Calculated properties

cubic Laves phase Co2Hf was studied in HSEsol, where its spin magnetic moment μ_S on the hafnium atom equals 0.28 μB and its spin magnetic moment μ_S on the cobalt atom equals 1.97 μB.

inverse spinel TiFe2O4 (No. 74) was studied in PBEsol, where its spin magnetic moment μ_S on the iron atom equals 3.05 μB. As measured, TiFe2O4 (phase not stated) has an ordered moment of 4.2 μB (for Fe, 4.2 K).

Within r2SCAN0, IrS2 (No. 62) (based on the r2SCAN crystal structure) is found to have a computed smallest direct gap of 1.94 eV. Measurements on it find an optical gap of 0.9 eV (orthorhombic, polycrystal, p-type).

brownmillerite Fe2Ca2O5 was studied in revPBE, where its bulk modulus B_0 equals 112 GPa.

Within HSE06+D3, CaTiSiO5 (C2/c) is found to have a length of lattice vector a of 6.505 angstrom, a unit-cell edge length b of 8.631 angstrom, a lattice parameter c of 6.967 angstrom and a β of 113.64 °.

Ba3Tb2P4S16 (Pbcn) was studied in HSE06 (remark: 4f levels left out), where its computed E_gap equals 3.44 eV.

TbMnO3 (Pnma) was studied in PBE+U, where its ΔH_f equals -2.93 eV atom⁻¹.

orthorhombic PdS2 (Pbca) was studied in HSE06+D3, where its V/N equals 18.4 Å³/atom. In the lab, it shows a volume of 18.99 Å³/atom (diffraction).

Re2P (No. 62) was studied in vdW-DF2, where its ΔH_f equals -0.04 eV atom⁻¹.

cementite (Fe3C) was studied in B3LYP, where its length of lattice vector a equals 5.310 angstrom, its unit-cell edge length b equals 6.508 angstrom and its lattice parameter c equals 4.816 angstrom. Experimentally, it has a = 5.084, b = 6.748, c = 4.515 Å (200 K, diffraction, on the paper's own axes).

VAgCs2S4 (No. 70) was studied in HSE06, where its computed smallest direct gap equals 2.65 eV.

cubic perovskite NiKF3 was studied in optB86b-vdW, where its ΔH_f equals -2.33 eV atom⁻¹.